Simulation summary

compound  symmetry  system  method  volume [Å³ per atom]  measured
Cs3TaO8  I-42m  -  DFT (LDA)  17  -
intermetallic Nb3Pd2  No. 139  (001)-plane biaxial strain: +3%  DFT-PBEsol  17  -
Pd4Se  P-421c  -  DFT (LDA)  15  -
copper niobium oxide (CuNbO3)  No. 12  (100)-plane biaxial strain: -3%  PET-MAD-S 1.6 (machine-learned potential)  13  unstrained CuNbO3 (C2/m): volume 13.54 Å³/atom (diffraction)
Cs4TeSeS4  Cm  -  DFT-HSE06  37  -
francium yttrium selenide (FrYSe2)  No. 166  uniaxial strain ε = -0.8% along [11-20]  DFT-HSE06  33  -
intermetallic ScAg4  No. 87  -  MS0  17  volume 17.58 Å³/atom (diffraction)
Mg6TlGaN  F-43m  -  AM05  18  -